Simulation summary

GaAl3 (space group C2/m); HSE06; computed band gap E$_{g}$ 0.00 eV
Co1 In2 Sc3 (space group P4/mmm, no. 123), (110) plane strained biaxially by +1.2%; GGA-PBEsol; lattice constant a 3.205 Å; unit cell dimension c 11.44 Å; density ρ 5.985 g/cm3; mean nearest-neighbor separation 2.877 Å; distance from cobalt to the closest atom in its first coordination shell 2.692 Å; first-shell Co bond distance (max.) 2.732 Å
chalcopyrite CuInS$_{2}$; r2SCAN+D3(BJ)-ATM; mean atomic volume 21.0 Å^3/atom; vs expt.: volume = 21.20 Å³/atom (diffraction)
P3 W2 (space group P$\bar{6}$m2, no. 187); rev-vdW-DF2; density of electronic states g(E) within roughly 0.2 eV on either side of the Fermi level 0.248 states/eV per atom
ScIn3GaN5 (space group R3m), -1.5% biaxial strain in the (0001) plane; GGA-PBEsol (remark: without LO-TO splitting); highest Γ-point phonon frequency 684 cm⁻¹
Al1 As1 C2 Mo4 (space group P$\bar{6}$m2, no. 187), in the Nb$_{4}$AlC$_{2}$As lattice; r²SCAN; mean nearest-neighbor separation 2.323 Å; mean distance d$_{avg}$ of the 3 nearest atoms from the Mo site 2.162 Å
O3 Sc1 Y1 (space group P2$_{1}$/m, no. 11); PET-OMat-S (machine-learned potential); κ$_{l}$,avg (300 K) 4.704 W/(m K); orientation-averaged phonon thermal conductivity at room temperature for isotopically pure material 4.705 W/(m K); vs expt.: O3 Sc1 Y1 (cubic sesquioxide, Ia-3): thermal conductivity = 4.1 W/(m K) (single crystal, undoped)
LiNbO3-type ZnGeO3 (space group R3c); r²SCAN; κ$_{l}$,avg (300 K) 11.28 W/(m K); κ$_{lat}$ ⊥ c at room temperature 11.08 W/(m K); c-axis lattice thermal conductivity at room temperature 11.70 W/(m K); orientation-averaged phonon thermal conductivity at room temperature for isotopically pure material 11.51 W/(m K)
Zr3Ti3Ge2As (space group P-62m), -1% biaxial strain in the (0001) plane; r²SCAN (remark: without LO-TO splitting); highest Γ-point phonon frequency 322 cm⁻¹
ordered MgSn$_{0.5}$Si$_{0.5}$N$_{2}$ (space group I$\bar{4}$2m, no. 121); GGA-PBEsol; electron effective mass 0.23 m0
RbIn2TlSe4 (space group P-6m2), +2% biaxial strain in the (10-10) plane, other dimensions held; DSH+SOC; computed direct gap E$_{g}$,dir 1.762 eV
Cu4 Y1 Zn2 (space group I4/mmm, no. 139), (001) plane strained biaxially by +1.5%; HSE06; density of electronic states g(E) within roughly 0.2 eV on either side of the Fermi level 0.398 states/eV per atom; strain energy E$_{s}$ 4.370 meV atom⁻¹; direction-averaged in-plane stress σ$_{ip}$ (positive for tension) 2.867 GPa
I2 S1 Sr2 (space group P$\bar{3}$m1, no. 164); rVV10; minimum optical phonon frequency ω$_{min}$ at the Γ point (imaginary modes negative) 46.44 cm⁻¹
MgPd2Ga (space group P4/mmm); r²SCAN (remark: doubtful: it relaxed to a cell whose proportions differ from the given one's by over 8%); mean atomic volume 14.9 Å^3/atom
Li2UO4 (space group I4/mmm); HSE06; computed direct gap E$_{g}$,dir 4.356 eV
As1 Ga6 P2 Sb3 (space group P3m1, no. 156), under uniaxial strain of +3.6% in the [0001] direction; LC-ωPBE; computed direct gap E$_{g}$,dir 4.303 eV
La1 O2 Sc1 (space group R$\bar{3}$m, no. 166); r²SCAN (remark: without LO-TO splitting); highest Γ-point phonon frequency 608 cm⁻¹
ordered Mg$_{0.5}$Zn$_{0.5}$O (space group P3m1, no. 156), (0001) plane strained biaxially by -1%; r²SCAN; computed band gap E$_{g}$ 2.11 eV; vs expt.: Mg0.5Zn0.5O (alloy, P63mc): band gap = 4.5 eV (film)
ordered BeSiAs$_{0.5}$P$_{1.5}$ (space group C2, no. 5); SOGGA; orientationally averaged effective hole mass (harmonic average) 0.273 m0
Mg1 S1 Sc2 Se1 Te2 (space group P1, no. 1); LDA; E$_{f}$ -1.18 eV/atom
Ge2 V1 (space group Fddd, no. 70); HSE06; minimum optical phonon frequency ω$_{min}$ at the Γ point (imaginary modes negative) 107.2 cm⁻¹
sulvanite-type Cu$_{3}$VTe$_{4}$; GGA-PBEsol; longitudinal acoustic velocity (polycrystalline average) 3.115 km/s; transverse acoustic velocity v$_{T}$ in polycrystalline form 1.786 km/s; Debye temperature from elastic constants 203.6 K
Cd2 Hg1 S2 Te1 (space group Imm2, no. 44), (010) plane strained biaxially by +1.5%; LDA; mean atomic volume 27.7 Å^3/atom
Cu2CdSnS2Te2 (space group Fmm2), at 2 GPa; LDA (remark: without LO-TO splitting); highest Γ-point phonon frequency 302 cm⁻¹